Simulation summary

Crystal; Space group; System; experiment; Functional; Remark; Result
TiV2Mn3; P4/mmm; -; -; DFT (PBEsol); -; net magnetization 0.1 μB/atom
NbMo3S8; R3m; -; -; r2SCAN meta-GGA; doubtful: it includes the strain energy of another functional's geometry; ΔE_mix vs. R3m MoS2 and R3m NbS2 3.029 meV per atom
CaMgTl2I6; Pm; -; -; r2SCAN+rVV10; doubtful; average electron effective mass 0.57 mₑ
SiO2; P2_1, #4; -; SiO2 (P3121): volume 12.62 Å³/atom (diffraction); r2SCAN meta-GGA; -; atomic volume 15 Å^3/atom
Heusler MnFe2Ga; -; -; -; DFT (PBEsol); not the ground state; ΔEf -0.1 eV/atom
Zn3Si2GeP6; C2, #5; -; -; B3LYP; -; "polycrystalline transverse sound velocity 3.991 km/s; θD from elastic constants 483.2 K"
NaAgC2; P4/mmm; -; -; HSE06 hybrid DFT; -; theoretical E_gap 2.2 eV
ordered Ga0.25In0.75As; Pmn2_1, #31; -; Ga0.25In0.75As (alloy, F-43m): band gap 0.57 eV (13 K, photoluminescence); MS0; doubtful: the gap is so narrow that the bands may be crossed or inverted; theoretical E_gap 0.1 eV
Ta2PtPd; Cmmm, #65; +1.5% (001) biaxial strain; -; BEEF-vdW; -; "DOS within ~0.2 eV of EF 0.696 states/eV per atom; avg. Fermi velocity vF 5.086 10⁵ m/s; mean in-plane normal stress in the tension-positive convention 6.517 GPa"
ZnO; P3m1; -; ZnO (P63mc): highest zone-centre phonon 551.7 cm⁻¹ (single crystal, 10 K, inelastic neutron scattering); r2SCAN meta-GGA; without LO-TO splitting; maximum zone-center phonon frequency (no LO-TO splitting) 563 cm-1
Fr4BiAsSb4; Fmm2, #42; -; -; r2SCAN meta-GGA; -; atomic volume 51 Å^3/atom
La2Pd2Ge; Immm, #71; -; -; MACE-MPA-0 (machine-learned potential); -; B0 69 GPa
WRu3Si4; R3, #146; -; -; PET-MAD-S 1.6 (machine-learned potential); -; atomic volume 13 Å^3/atom
FeRhNi; I4mm; -; -; BLYP; -; net magnetization 1.1 μB/atom
HP-Bi2O3; P31c; +1.6% biaxial strain in the (10-10) plane; -; r2SCAN meta-GGA; -; "ΔE vs. the undeformed cell 2.311 meV per atom; mean in-plane normal stress in the tension-positive convention 1.353 GPa"
Sc2SbS; R-3m, #166; -; -; DFT (PBEsol); without LO-TO splitting; maximum zone-center phonon frequency (no LO-TO splitting) 309 cm-1